Task: estimate the EV93 result for Zn3Mg3Se4Te2 (P3m1).
Answer: calculated band gap 1.36 eV

Task: estimate the r2SCAN+rVV10 result for NbSc2SbO8 (Cmmm).
Answer: calculated band gap 1.86 eV

Task: estimate the DFT (r2SCAN) result for Ru2As2TeSe (P-1) (with the lattice vectors of Fe2As2TeSe).
Answer: calculated band gap 1.12 eV

Q: What does OFR2 give for cesium hexafluororhenate(IV) (Cs2ReF6) (P-3m1) (biaxially strained by +0.75% in the (0001) plane)?
A: The calculated band gap is 1.94 eV.

Q: What does hybrid DFT (HSE06) give for Hf6NO (R-3)?
A: The calculated band gap is 0.00 eV.

Q: What does PBEsol+DMFT give for GaCo2Hf (Fm-3m)?
A: The calculated band gap is 0.00 eV.

Q: What does DFT (PBEsol) give for ordered PbSe0.5S0.5 (P4/mmm) (biaxially strained by +1.5% in the (001) plane)?
A: The calculated band gap is 0.18 eV.
In the lab, unstrained PbSe0.5S0.5 (alloy, Fm-3m) shows a band gap of 0.33 eV (300 K).

Task: estimate the MN12-SX result for Hf4S5Te3 (P3m1).
Answer: calculated band gap 0.00 eV

Task: estimate the DFT (PBEsol) result for Pd2Cu2Ag3 (Cm) (+1% biaxial strain in the (010) plane).
Answer: calculated band gap 0.00 eV

Task: estimate the hybrid DFT (HSE06) result for a sheet of Hf4ZrSe10 (+1.5% biaxial strain in its plane).
Answer: calculated band gap 1.56 eV

Task: estimate the DFT (r2SCAN) result for N-diniobium pentoxide (biaxially strained by -1.5% in the (100) plane).
Answer: calculated band gap 2.34 eV
As measured, unstrained Nb2O5 (amorphous) has a band gap of 3.4 eV.

Q: What does hybrid DFT (HSE06) give for NbBiPb2O6 (P-1) (with the lattice vectors of Ba2BiNbO6)?
A: The calculated band gap is 2.85 eV.

Q: What does hybrid DFT (HSE06) give for GaIn7P2As6 (Pmm2) (biaxially strained by +2% in the (001) plane)?
A: The calculated band gap is 0.45 eV.

Q: What does DD-RSH-CAM give for ZrLi2Cs2Se4 (C222)?
A: The calculated band gap is 4.38 eV.

Q: What does hybrid DFT (HSE06) give for lithium gallium disulfide (LiGaS2) (Amm2)?
A: The calculated band gap is 1.23 eV.
In the lab, LiGaS2 (Pna21) shows a band gap of 3.93 eV (300 K, optical absorption).

Q: What does MN15-L give for SnGa3Zn4Sr2 (P-4m2) (at 2 GPa)?
A: The calculated band gap is 0.00 eV.